Calculated properties

PBE run on PdAs2 in Pa-3 finished: density of states within about 0.4 eV of the Fermi level = 0.271 states/eV per atom
HSE06@PBE run on Al4P3As in I-42m finished: calculated smallest direct gap = 2.223 eV
PBEsol run on GeSi4 in R-3m finished: calculated smallest direct gap = 1.215 eV
PET-OMat-S (machine-learned potential) run on GeSb2SeTe3 in Imm2 finished: energy of formation = -0.07 eV per atom
r²SCAN+D3(BJ) run on Ti2Sn2S5Se3 in Pm, under uniaxial strain of -0.8% in the [100] direction finished: volume = 22.4 Å³ per atom
r2SCAN run on ScGa2AlO6 in Cm (remark: doubtful) finished: hole mass (harmonic mean over directions) = 4.505 m_e
AM05 run on Ba (barium) in Im-3m finished: density of states within about 0.2 eV of the Fermi level = 1.278 states/eV per atom, mean Fermi velocity = 3.599 10⁵ m/s
LDA run on ZnB4Pb in Pmmm (remark: doubtful: it includes the strain energy of another functional's geometry) finished: energy of formation = 0.66 eV per atom
TASK run on ZrCoAs in F-43m finished: mean electron mass = 1.91 electron masses
LDA+U run on NiPS3 (nickel phosphorus trisulfide) in C2/m, biaxially strained by -0.75% in the (001) plane finished: largest spin moment on one atom = 1.490 μB [measured: unstrained NiPS3 (monoclinic layered honeycomb, C2/m): ordered moment = 1.05 μB (for Ni, quoted from earlier experiment)]
PBEsol run on Hf7Nb2 in P-6m2 finished: calculated band gap = 0.00 eV
HSE06 run on Ba2SnTiO6 in Amm2, biaxially strained by +1% in the (001) plane finished: calculated smallest direct gap = 3.999 eV